When TiWCoAl<sub>5</sub> (#123) is calculated with RPBE, the cell volume per atom is 15 Å^3/atom.
We ran TPSS on Al<sub>3</sub>P<sub>2</sub>As (#156) (+1% uniaxial strain along [0001]) and found that its cell volume per atom is 22 Å^3/atom.
When BeGa<sub>2</sub>O<sub>4</sub> (#11) (+3.6% biaxial strain in the (001) plane) is calculated with GFN1-xTB (tight binding), the cell volume per atom is 12 Å^3/atom.
When Ti<sub>5</sub>Nb<sub>2</sub>C<sub>3</sub>N<sub>4</sub> (#160) (at 4 GPa) is calculated with SevenNet-0 (machine-learned potential), the cell volume per atom is 10 Å^3/atom.
We ran PBEsol+D3(BJ) on In<sub>2</sub>Al<sub>2</sub>As<sub>3</sub>Sb (#6) and found that its cell volume per atom is 26 Å^3/atom.
When cubic perovskite CsCaCl3 (Pm-3m) (-3% biaxial strain in the (110) plane) is calculated with PET-MAD-S 1.6+D3(BJ) (machine-learned potential), the cell volume per atom is 30 Å^3/atom.
When ordered Ge<sub>0.75</sub>Si<sub>0.25</sub> (#160) is calculated with PW91, the cell volume per atom is 23 Å^3/atom.
When tetragonal PbTiO<sub>3</sub> (#99) is calculated with PBEsol (remark: doubtful: it relaxed to a cell whose proportions differ from the given one's by over 8%), the cell volume per atom is 13 Å^3/atom. Experimentally, PbTiO3 (P4mm) has a volume of 12.62 Å³/atom (298 K, diffraction).